Calculated properties

GaAl2PSb2 in Imm2 was studied in GW (G0W0 from r²SCAN), where its computed smallest direct gap equals 1.422 eV.
Within OFR2, a Si-for-As substitution (Si_As) in Al4N2PAs in P3m1, trigonal (sublattice concentration 1/4) (remark: doubtful: it includes the strain energy of another functional's geometry) is found to have a substitution energy of 1.28 eV.
Nb substituting for Ti in Ti2FePd9 in P4/mmm (1 in 8) was studied in DFT-r2SCAN, where its substitution energy equals 0.82 eV.
Within PET-MAD-S 1.6 (machine-learned potential), an Al-for-Mg substitution (Al_Mg) (9-fold site) in Ga2AuMg2 in C2/m, monoclinic (sublattice concentration 1/12) is found to have a substitution energy of 0.67 eV.
PdNi3Si4 in I4mm, tetragonal was studied in DFT-PBEsol, where its volume equals 12.0 Å³ per atom.
Within DFT-HSE06, a Sb-for-Mo substitution (Sb_Mo) in Mo3Ni2O8 in P63mc, hexagonal (sublattice concentration 1/6) is found to have a computed widest gap near the Fermi level of 1.497 eV, a computed gap between filled and empty levels of 1.497 eV, a net spin moment of the cell of 7 μB and a largest spin moment on one atom of 1.745 μB. Experimentally, undoped Mo3Ni2O8 (polar hexagonal A2Mo3O8 (kamiokite type), P63mc) has a band gap of 1.7 eV (single crystal, optical transmittance).
Within DFT (LDA), neutral Cl in an interstitial position (Cl_i) in ZnN6 in P1, triclinic (28-atom supercell) is found to have a computed widest gap near the Fermi level of 3.233 eV and a computed gap between filled and empty levels of 0.114 eV.
An Ir-for-Rh substitution (Ir_Rh) in RhSrPF in P4/nmm, tetragonal (sublattice concentration 1/8) was studied in vdW-DF3-opt1 (remark: doubtful: it includes the strain energy of another functional's geometry), where its substitution energy equals 0.33 eV.
The (0001) facet of Al2Ga2Co3 in R-3m, rhombohedral (19.2 Å thick layer) was studied in PBEsol+DMFT, where its largest lasting moment of a d shell in the paramagnet equals 0.217 μB, its largest instantaneous moment of a d shell equals 1.349 μB and its mass enhancement of the quasiparticles equals 1.342.
Within r²SCAN+rVV10, Pb substituting for Si (site 1 of 2) in Ti2SiMoC4 in P3m1 (1 in 6) (remark: doubtful: it includes the strain energy of another functional's geometry) is found to have a substitution energy of 2.16 eV.
Fe5Co7Pt2 in C2/m was studied in DFT-HSE06, where its density of states within about 0.4 eV of the Fermi level equals 0.339 states/eV per atom, its spin polarisation near the Fermi level equals -34.01 % and its largest spin moment on one atom equals 3.329 μB.
Sb substituting for Cr (next to 5 Cr and 7 Ga) in Cr3Ga4 in C2/m (1 in 18) was studied in r²SCAN+rVV10, where its spin polarisation near the Fermi level equals 3.90 %, its net spin moment of the cell equals 56.67 μB and its largest spin moment on one atom equals 3.584 μB.
Ni6PdAgLa4As8 in I-42m, tetragonal was studied in TM (remark: doubtful: the average over energy may be far from the value at the Fermi level itself, and can even change the other way), where its density of states within about 0.4 eV of the Fermi level equals 0.466 states/eV per atom.
Within r²SCAN+SOC, the (110) surface of Ta5W3 in P4/mmm (11.4 Å film) is found to have a surface energy of 2.91 J/m².
Within BEEF-vdW, Zn3CuRh4 in I4/mmm, tetragonal is found to have a density of states within about 0.4 eV of the Fermi level of 1.098 states/eV per atom.
A film with its surfaces parallel to the (111) planes of TcK2Cl6 (thickness ≈ 11 Å, Rb substituted for the outermost K) was studied in vdW-DF3-opt1, where its work function equals 5.25 eV.